| formula | space group | method | remark | result | lab value |
|---|---|---|---|---|---|
| orthorhombic NiSiN₂ | I2₁2₁2₁ | r²SCAN | - | maximum local magnetic moment 1.36 Bohr magnetons; μ_0M_s 0.00 T | - |
| monoclinic Cr₂OCl₂ | C2/m | r2SCAN+U | - | maximum local magnetic moment 3.02 Bohr magnetons; μ_0M_s 0.00 T; energy change from FM to the most stable non-FM ordering -160 meV per magnetic atom | - |
| LiMn6In2Sn4 | Amm2 | r²SCAN | - | maximum local magnetic moment 3.66 Bohr magnetons; μ_0M_s 0.00 T; magnitude of the spin polarisation P at the Fermi energy 0.0 %; energy change from FM to the most stable non-FM ordering -32 meV per magnetic atom | - |
| cubic WF₃ (tungsten trifluoride) | Pm-3m | PBE0 | - | maximum local magnetic moment 1.45 Bohr magnetons; μ_0M_s 0.00 T; energy change from FM to the most stable non-FM ordering -177 meV per magnetic atom | - |
| monoclinic SrGeRuO₅ | C2/c | r²SCAN | - | maximum local magnetic moment 0.83 Bohr magnetons; μ_0M_s 0.00 T; energy change from FM to the most stable non-FM ordering -165 meV per magnetic atom | - |
| cubic Ru₄Mn₃CeO₁₂ | Im-3 | r2SCAN+U | - | maximum local magnetic moment 3.65 Bohr magnetons; μ_0M_s 0.49 T; magnitude of the spin polarisation P at the Fermi energy 100 %; energy change from FM to the most stable non-FM ordering 8 meV per magnetic atom | - |
| Mn2Ni2Al | I4/mmm | r2SCAN+rVV10 | - | maximum local magnetic moment 3.55 Bohr magnetons; μ_0M_s 0.00 T; magnitude of the spin polarisation P at the Fermi energy 0.0 %; energy change from FM to the most stable non-FM ordering -131 meV per magnetic atom | - |
| tetragonal Fe₂PO₄Cl | I4₁/a | r2SCAN+U | - | maximum local magnetic moment 3.47 Bohr magnetons; μ_0M_s 0.00 T; energy change from FM to the most stable non-FM ordering -21 meV per magnetic atom | - |
| hexagonal Bi₂AuGd₃La₃ | P-62m | r²SCAN | - | maximum local magnetic moment 7.41 Bohr magnetons; μ_0M_s 1.08 T; magnitude of the spin polarisation P at the Fermi energy 42 %; energy change from FM to the most stable non-FM ordering 34 meV per magnetic atom | - |
| orthorhombic InFeSr₂O₅ | Ima2 | r2SCANh | - | maximum local magnetic moment 3.68 Bohr magnetons; μ_0M_s 0.00 T; energy change from FM to the most stable non-FM ordering -129 meV per magnetic atom | - |
| monoclinic Fe₂TlSe₂ | C2/m | r2SCAN+rVV10 | - | maximum local magnetic moment 3.00 Bohr magnetons; μ_0M_s 0.00 T; energy change from FM to the most stable non-FM ordering -38 meV per magnetic atom | - |
| monoclinic Cr₂KF₆ | Cm | PBE+U | - | maximum local magnetic moment 3.11 Bohr magnetons; μ_0M_s 0.61 T; energy change from FM to the most stable non-FM ordering 6 meV per magnetic atom | - |
| monoclinic CoP₂I₆ | C2/c | r2SCAN+U+rVV10 | - | maximum local magnetic moment 2.45 Bohr magnetons; μ_0M_s 0.00 T; energy change from FM to the most stable non-FM ordering -10 meV per magnetic atom | - |
| BaNdV2O6 | Fm-3m | GGA-PBE | 4f moments left out | maximum local magnetic moment 0.89 Bohr magnetons; μ_0M_s 0.00 T; magnitude of the spin polarisation P at the Fermi energy 0.0 %; energy change from FM to the most stable non-FM ordering -73 meV per magnetic atom | - |
| KMnCrF6 | P4/nmm | GGA-PBE | - | maximum local magnetic moment 4.02 Bohr magnetons; μ_0M_s 0.69 T; energy change from FM to the most stable non-FM ordering 1 meV per magnetic atom | - |
| trigonal MnCsIO₆ | P312 | r2SCAN+rVV10 | - | maximum local magnetic moment 2.48 Bohr magnetons; μ_0M_s 0.00 T; energy change from FM to the most stable non-FM ordering -4 meV per magnetic atom | - |
| orthorhombic MnLiCl₄ | Fdd2 | r2SCAN+U+rVV10 | - | maximum local magnetic moment 3.77 Bohr magnetons; μ_0M_s 0.37 T; energy change from FM to the most stable non-FM ordering 6 meV per magnetic atom | - |
| triclinic Fe₂Se₂Cl₁₅ | P-1 | r2SCAN+rVV10 | - | maximum local magnetic moment 3.71 Bohr magnetons; μ_0M_s 0.02 T | - |
| monoclinic TaMn₂RbS₄ | Cm | r2SCAN+rVV10 | - | maximum local magnetic moment 3.58 Bohr magnetons; μ_0M_s 0.00 T; energy change from FM to the most stable non-FM ordering -11 meV per magnetic atom | - |
| rhombohedral VMnF₆ | R-3 | GGA-PBE | - | maximum local magnetic moment 4.05 Bohr magnetons; energy change from FM to the most stable non-FM ordering -19.3 meV per magnetic atom | - |
| CoSO4·H2O | C2/c | r²SCAN | - | maximum local magnetic moment 2.59 Bohr magnetons; μ_0M_s 0.00 T; energy change from FM to the most stable non-FM ordering -10 meV per magnetic atom | - |
| monoclinic V₃Ca₂O₈ | C2/m | r2SCAN+U | the magnetic order is undecided | maximum local magnetic moment 0.81 Bohr magnetons; μ_0M_s 0.22 T; energy change from FM to the most stable non-FM ordering 0.0 meV per magnetic atom | - |
| LaCu3Cr4O12 | Im-3 | r²SCAN | - | maximum local magnetic moment 2.11 Bohr magnetons; μ_0M_s 0.00 T; energy change from FM to the most stable non-FM ordering -158 meV per magnetic atom | ordered moment 1.6 μB (for Cr, 5 K, neutron powder diffraction) |
| tetragonal CuPb₄O₅ | P422 | r²SCAN | - | maximum local magnetic moment 0.55 Bohr magnetons; μ_0M_s 0.00 T | - |
| Cs2V2HF5 | Ama2 | r2SCAN+U | - | maximum local magnetic moment 2.04 Bohr magnetons; μ_0M_s 0.00 T; energy change from FM to the most stable non-FM ordering -97 meV per magnetic atom | - |
| CuCoF6 | C2/m | r2SCAN+U | - | maximum local magnetic moment 3.19 Bohr magnetons; μ_0M_s 0.74 T | - |
| Sc5TiGa3 | P6322 | GGA-PBE | - | maximum local magnetic moment 1.14 Bohr magnetons; μ_0M_s 0.14 T; magnitude of the spin polarisation P at the Fermi energy 4 %; energy change from FM to the most stable non-FM ordering 8 meV per magnetic atom | - |
| trigonal VLu₅K₆O₁₂ | P-3m1 | r2SCAN+U | the magnetic order is undecided | maximum local magnetic moment 1.66 Bohr magnetons; μ_0M_s 0.07 T; energy change from FM to the most stable non-FM ordering 0.0 meV per magnetic atom | - |
| monoclinic Mn₂Sr₂CP₂ | C2/m | r²SCAN | - | maximum local magnetic moment 3.57 Bohr magnetons; μ_0M_s 0.00 T; magnitude of the spin polarisation P at the Fermi energy 0.0 %; energy change from FM to the most stable non-FM ordering -437 meV per magnetic atom | - |
| La2FeVO6 | P21/c | r2SCAN+U | - | maximum local magnetic moment 3.94 Bohr magnetons; μ_0M_s 0.00 T; energy change from FM to the most stable non-FM ordering -109 meV per magnetic atom | - |
| trigonal AlCoLiF₆ | P312 | r2SCAN+U | - | maximum local magnetic moment 2.68 Bohr magnetons; μ_0M_s 0.00 T; energy change from FM to the most stable non-FM ordering -1 meV per magnetic atom | - |
| orthorhombic CrInCs₂Cl₆ | Cmmm | r2SCAN+U | - | maximum local magnetic moment 3.42 Bohr magnetons; μ_0M_s 0.00 T; energy change from FM to the most stable non-FM ordering -11 meV per magnetic atom | - |